Simulation summary

r2SCAN meta-GGA gives trigonal Li2TiN2 in #164 (+2.4% axial strain along [1-100] at fixed cross-section) a strain energy of 5.911 meV/atom and a uniaxial normal stress (compression negative) of 8.806 GPa.

r²SCAN+rVV10 gives rhombohedral Ga2Al2BP5 in #160 a volume per atom of 18.6 Å3/atom.

r2SCAN meta-GGA predicts that tetragonal NaLi3Se2 in #115 has a calculated direct gap Eg,dir of 3.572 eV.

r2SCAN meta-GGA predicts that inverse Heusler Ti2CoGa (remark: doubtful) has a density of 6.592 g/cm³, a mean NN distance of 2.638 Å, a lattice constant a of 6.092 Å and an avg. NN distance at the Ti site (8 neighbors) of 2.638 Å.

SevenNet-0 (machine-learned potential) gives Ag2BiAsO6 in C2 a volume per atom of 14.6 Å3/atom.

HSE06 hybrid DFT predicts that Sr2BiF2 in I4/mmm has a density of states within about 0.2 eV of the Fermi energy of 0.126 states/eV per atom.

WC gives trigonal Fe7Al2 in #164 a calculated band gap of 0.00 eV.

HSE06+D3(BJ) predicts that trigonal VZrPtS6 in #156 has a stiffness matrix element C44 of 3.23 GPa and a maximum local spin moment of 1.183 μ_B.

GGA-PBEsol gives cubic Li2PdAl in #216 (in the unit cell of Li2AgAl) a density of states within about 0.2 eV of the Fermi energy of 0.394 states/eV per atom, a mean Fermi speed of 8.131 10⁵ m/s, a directionally averaged bare plasma frequency of 7.075 eV and a (ρλ)_avg over directions of 8.733 10⁻¹⁶ Ω m².

Stillinger-Weber (force field) predicts that orthorhombic ZnHg3Se2Te2 in #35 has a bulk modulus B of 50 GPa.

GGA-PBEsol predicts that rhombohedral CaPdAlGe in #160 has a ρ(300 K) of 38.1 μΩ-cm.

DFT-LDA predicts that rhombohedral Pb3MgSe4 in #166 has a hole effective mass (harmonic mean over directions) of 0.132 m0.

r2SCAN meta-GGA gives monoclinic Ta2W2Ti in #12 a density of 15.37 g/cm³, a mean NN distance of 2.776 Å, a lattice constant a of 13.34 Å, a unit cell dimension b of 4.541 Å, a lattice constant c of 2.796 Å and an interaxial angle β in the conventional cell of 97.48 deg.

PET-OMAD-S (machine-learned potential) predicts that monoclinic Ga2AlSbTe3 in #8 (remark: without LO-TO splitting) has a top zone-centre optical mode of 356 cm⁻¹.

GGA-PBEsol predicts that orthorhombic CrRh in #51 has a density of states within about 0.2 eV of the Fermi energy of 0.994 states/eV per atom and a mean Fermi speed of 3.522 10⁵ m/s.

SevenNet-0 (machine-learned potential) gives V2WTi in Fm-3m (at 3 GPa) (remark: without LO-TO splitting) a top zone-centre optical mode of 181 cm⁻¹.

HSE06+D3(BJ) gives Hf2PtSe6 in R-3 a lowest zone-centre optic mode frequency (negative when imaginary) of 29.56 cm⁻¹.

r2SCAN meta-GGA gives TaNb3C2N2 in P-6m2 a calculated band gap of 0.00 eV.

GW (G₀W₀@HSE06) predicts that hexagonal SiO2 in #182 has a calculated band gap of 9.23 eV. Experiment gives SiO2 (phase not stated) a band gap of 9.0 eV (indirect).

HISS predicts that cubic Sr3SbBr3 in #221 has a stiffness matrix element C44 of 12.54 GPa, a ν_VRH of 0.237, a polycrystalline longitudinal sound velocity of 3.655 km s⁻¹, an aggregate shear-wave velocity VS of 2.146 km s⁻¹ and a Debye temperature from elastic constants of 210.8 K.

GGA-PBEsol predicts that RuRhCdSn in F-43m (on the lattice of RuRhZnSn) has a density of states within about 0.2 eV of the Fermi energy of 0.310 states/eV per atom and a mean Fermi speed of 7.206 10⁵ m/s.

rigid-ion Morse (force field) gives Mg2Zn3O5 in I4/mmm a volume per atom of 9.2 Å3/atom.

HSE06 hybrid DFT gives tetragonal Ga4AlAs5 in #82 a volume per atom of 22.9 Å3/atom.

r2SCAN meta-GGA predicts that tetragonal TiVGe in #129 has a volume per atom of 15.0 Å3/atom.

HSE06 hybrid DFT gives tetragonal VRhZn in #129 (under biaxial strain of -2% in the (001) plane) a calculated band gap of 0.00 eV.

r2SCAN meta-GGA gives MgSiO3 in R3c (at 4.5 GPa) a calculated direct gap Eg,dir of 6.825 eV. Measurements on MgSiO3 (enstatite, Pbca) at ambient pressure find a band gap of 8.8 eV (300 K, normal-incidence specular reflectance).

GGA-PBEsol predicts that monoclinic In2AlGaP2Sb2 in #6 has a lowest zone-centre optic mode frequency (negative when imaginary) of 43.05 cm⁻¹.

r²SCAN+SOC predicts that tetragonal V2Pt3Zn in #123 (-0.75% axial strain in the [001] direction) has a density of states within about 0.2 eV of the Fermi energy of 0.576 states/eV per atom, a strain energy of 0.643 meV/atom and a uniaxial normal stress (compression negative) of -1.937 GPa.

HSE06+D3 gives XeBr2 in I4/mmm a lowest zone-centre optic mode frequency (negative when imaginary) of 36.16 cm⁻¹.

SevenNet-0 (machine-learned potential) predicts that triclinic CaPb3Ga4O10 in #1 has a formation enthalpy of -1.69 eV/atom.

PET-OMAD-S (machine-learned potential) predicts that Li6Cl2IBr3 in P1 has a formation enthalpy of -1.65 eV/atom.

HSE06+D3 gives orthorhombic InPS4 in #23 (remark: doubtful: it relaxed to a cell whose proportions differ from the given one's by over 8%) a calculated band gap of 3.43 eV. When InPS4 (I-4) is measured, the band gap is 3.44 eV.